First-principles data

formula  symmetry  case  experimental value  theory  remark  result
strontium antimonide SrSb2  P21/m, #11  (110) facet, 9.5 Å thin film  -  optB88-vdW  -  DOS near EF (about ±0.2 eV) 0.498 states/eV per atom
beryllium cadmium selenide BeCdSe2  Pna21, #33  (100) facet, 10.1 Å thin film  -  HSE06  -  computed energy band gap 2.91 eV
YB2C2  I4/mcm  Ta substituting for Y, 1 in 8  -  HSE06  -  DOS near EF (about ±0.4 eV) 0.135 states/eV per atom
Y-Cu-Zn-Al compound Y2Cu3Zn4Al  P-4m2, #115  -  -  r2SCAN  -  DOS near EF (about ±0.4 eV) 0.498 states/eV per atom
Sr4SnP  P4/mmm  (101) surface, 13.1 Å film  -  r2SCAN+D3(BJ)-ATM+SOC  -  DOS near EF (about ±0.2 eV) 0.537 states/eV per atom
SrAg8Ga4  C2/m  neutral Ag vacancy (10-fold site), 26-atom cell  -  HSE06  -  DOS near EF (about ±0.4 eV) 0.274 states/eV per atom
Cd3Cs3SCl5Br3  Cm, #8  large pair separation  -  GW (G0W0 from r2SCAN)  -  computed widest DOS gap near the Fermi level EF 3.013 eV; computed E_gap (HOMO-LUMO) 3.013 eV
Si4C  C2/m, #12  V(Si)× center (site 3 of 4), in the silicon-rich limit, using a cell of 30 atoms  -  r2SCAN  -  E_form 1.44 eV
Hf6GeAs2  P31m, #157  Ti(Hf) center (12-fold site), 1 out of 18  -  r2SCAN+D3(BJ)  -  energy of substitution -0.27 eV
CuO  P42/mmc  -  -  r2SCAN  -  unit-cell edge length a 2.894 Å; c 5.124 Å
CsCl-type AgSc  -  (110) facet, 7.2 Å thin film  -  r2SCAN  -  surface formation energy 1.26 J/m2
full-Heusler Fe2MnGe  -  (110) facet, 6.0 Å thin film  -  HSE06  -  total magnetic moment per atom 2.25 μB/atom
Co-Pt-Ni compound Co2Pt3Ni  P4/mmm, #123  Au(Ni) center, dopant: Au, 25%  -  PBEsol  -  DOS near EF (about ±0.4 eV) 1.170 states/eV per atom; spin polarization near the Fermi level -45.08 %; net spin magnetic moment per cell 21.14 μ_B; maximum spin magnetic moment on a single atom 1.944 μ_B
TaVPt6  P4/mmm  neutral Ta-on-Pt antisite (next to 8 Pt and 4 V), 32-atom cell  -  mTASK  -  DOS near EF (about ±0.4 eV) 0.601 states/eV per atom; spin polarization near the Fermi level 52.35 %; net spin magnetic moment per cell 11.03 μ_B; maximum spin magnetic moment on a single atom 2.505 μ_B
yttrium copper oxide Y2Cu2O5  C2/m, #12  (100) facet, 22.9 Å thin film  -  PBEsol  -  surface formation energy 0.71 J/m2
La2AgSi3  P-6m2  (11-20) surface, 6.3 Å film  -  r2SCAN+SOC  -  DOS near EF (about ±0.2 eV) 0.643 states/eV per atom
Sr3NBi  P63/mmc, #194  -  Sr3NBi (Pm-3m): band gap = 0.89 eV (powder, diffuse reflectance)  HSE06  -  computed energy band gap 0.84 eV
zinc selenide ZnSe  Cm, #8  Cu(Zn) center (site 3 of 6), 1 out of 18  -  r2SCAN  -  unit-cell edge length a 6.920 Å; cell parameter along the b axis 3.996 Å; c 19.75 Å; average distance from the impurity site to the 4 nearest atoms 2.404 Å; ΔV_atom/V_atom -0.628 %
MgHgS2  Pmc21  (110) surface, 10.6 Å film  -  PBEsol+D3  doubtful: it includes the strain energy of another functional's geometry  surface formation energy 0.60 J/m2
Pd5Au4Ag2  P-1  -  -  SevenNet-l3i5 (machine-learned potential)  -  lowest zone-center optical phonon frequency (negative if imaginary) 55.43 cm-1
Pd-Cu-Al compound PdCuAl2  Fm-3m, #225  (110) facet, 6.4 Å thin film  -  HSE06  doubtful  electron work function 4.75 eV
Au-Cu-Sn compound AuCuSn2  P-1, #2  Ga(Sn) center (site 3 of 3), 1 out of 12  -  r2SCAN  -  energy of substitution -0.01 eV
Cs2SrSn2S4  C2/m  (100) surface, 7.9 Å film  -  r2SCAN  -  surface formation energy 0.15 J/m2
PtPd2Ni4  R3m  (11-20) surface, 6.6 Å film  -  PBEsol  -  DOS near EF (about ±0.2 eV) 1.633 states/eV per atom; spin polarization near the Fermi level -68.59 %; maximum spin magnetic moment on a single atom 0.894 μ_B